{"formula": "rhombohedral B2NP", "sg": "R3m, #160", "case": "+1.5% isotropic strain within the (0001) plane", "xc": "GGA-PBEsol", "remark": "without LO-TO splitting", "top zone-centre optical mode [cm-1]": 1077}
{"formula": "tetragonal Al2SrSe4", "sg": "I422, #97", "xc": "rVV10", "remark": "doubtful: it includes the strain energy of another functional's geometry", "formation energy [eV/atom]": -1.27}
{"formula": "wurtzite ZnO", "sg": "P63mc", "xc": "GGA-PBEsol", "remark": "without LO-TO splitting", "top zone-centre optical mode [cm-1]": 530, "observed": "highest zone-centre phonon 552 cm⁻¹ (the silent B1 mode, at 10 K, by inelastic neutron scattering, on a single crystal)"}
{"formula": "Ga2Al2AsSb3", "sg": "R3m", "xc": "PET-OMat-S (machine-learned potential)", "lowest optical phonon frequency at Γ (imaginary shown as negative) [cm-1]": 37.54}
{"formula": "monoclinic TiGeS2Se2", "sg": "C2/m, #12", "case": "constrained to the SiGeS2Se2 lattice", "xc": "DFT-LDA", "density of states N(E) averaged over approximately E_F ± 0.2 eV [states/eV per atom]": 0.255}
{"formula": "orthorhombic AuIrCa", "sg": "Imma, #74", "xc": "PET-OMAD-S (machine-learned potential)", "K_0 [GPa]": 136}
{"formula": "cubic CdSrRb2Cl6", "sg": "Fm-3m, #225", "xc": "LC-ωPBE", "calculated bandgap energy [eV]": 11.06}
{"formula": "antifluorite Be2Si", "xc": "GGA-PBEsol", "density of states N(E) averaged over approximately E_F ± 0.2 eV [states/eV per atom]": 0.148}
{"formula": "MgPt2In", "sg": "P4/mmm", "xc": "PET-MAD-S 1.6 (machine-learned potential)", "lowest optical phonon frequency at Γ (imaginary shown as negative) [cm-1]": 86.96}
{"formula": "BaAl2SiSe6", "sg": "P1", "case": "+2.4% biaxial strain in the (010) plane, other dimensions held", "xc": "GGA-PBEsol", "lowest optical phonon frequency at Γ (imaginary shown as negative) [cm-1]": 41.50}
{"formula": "cubic Cu7P", "sg": "Fm-3m, #225", "xc": "GGA-PBEsol", "K_0 [GPa]": 162}
{"formula": "orthorhombic ordered Na0.6Li0.4I", "sg": "Imm2, #44", "xc": "GGA-PBEsol", "V/N [A^3/atom]": 32.9}